## ZrHfC2 in P4/mmm
PET-OMat-S (machine-learned potential) results
volume per atom: 12.8 Å3/atom

## TaMoS3Se in P3m1, +3% biaxial strain in the (0001) plane
rev-vdW-DF2 results
volume per atom: 20.4 Å3/atom

## In2GaAlO6 in R3, external pressure of 6 GPa
SevenNet-0+D3(BJ) (machine-learned potential) results
volume per atom: 10.7 Å3/atom

## Mo6Al7 in R-3m, [11-20] axis strained uniaxially by +1.6%
DFT-PBEsol results
volume per atom: 14.8 Å3/atom

## CrTiCN in P4/mmm, [100] axis strained uniaxially by -2%
DFT (LDA) results
remark: not the ground state
volume per atom: 8.7 Å3/atom

## CsCl-type SiRu in Pm-3m, -1.6% biaxial strain in the (001) plane
AM05 results
volume per atom: 12.1 Å3/atom

## Ta3CN2 in Imm2, Imm2 order with 33% unlike pairs
SevenNet-l3i5 (machine-learned potential) results
volume per atom: 11.1 Å3/atom

## CuIn4 in I4/mmm, [100] axis strained uniaxially by -3%
DFT-PBE results
volume per atom: 23.6 Å3/atom

## NbAlB4 in Pmmm
MACE-MPA-0 (machine-learned potential) results
volume per atom: 8.9 Å3/atom

## TiSiO4 in P-6m2
MACE-MPA-0 (machine-learned potential) results
volume per atom: 20.9 Å3/atom

## InGa3AlAs5 in R3m
DFT-PBE results
volume per atom: 24.9 Å3/atom

## B2NP in P-6m2
optB86b-vdW results
volume per atom: 13.1 Å3/atom

## Co2PBr in P-6m2, -1.5% equibiaxial strain in (0001)
DFT-PBE results
volume per atom: 14.2 Å3/atom

## Cu2CoSnSe4 in Fmm2
MACE-MPA-0 (machine-learned potential) results
volume per atom: 23.0 Å3/atom
lab value: Cu2CoSnSe4 (I-42m): volume 22.72 Å³/atom (diffraction)

## LuYOsCu in F-43m
PET-MAD-S 1.6 (machine-learned potential) results
volume per atom: 19.3 Å3/atom

## AgPb3 in Pm-3m
DFT-PBE results
volume per atom: 28.4 Å3/atom

## TaMo2N3 in P-6m2
DFT (LDA) results
volume per atom: 9.9 Å3/atom

## GaAlAsSb in Pmm2
r2SCAN+D3(BJ) results
volume per atom: 25.5 Å3/atom

## Mo2SSe2Te in P3m1, +1.6% equibiaxial strain in (0001)
DFT (LDA) results
volume per atom: 20.3 Å3/atom

## PtCu2Ga2 in R3m
DFT-PBE results
volume per atom: 14.6 Å3/atom

## W3Mo4 in R3m, [0001] axis strained uniaxially by +0.75%
EAM (force field) results
volume per atom: 15.9 Å3/atom

## TaW in Cmmm
DFT-PBE results
volume per atom: 17.0 Å3/atom

## IrRu3GeSi3 in R3, at 4.5 GPa
DFT-PBEsol results
volume per atom: 13.1 Å3/atom

## β-quartz SiO2, +1.2% equibiaxial strain in (0001)
non-SCC DFTB (tight binding) results
volume per atom: 13.1 Å3/atom
lab value: unstrained SiO2 (P6222): volume 13.23 Å³/atom (diffraction)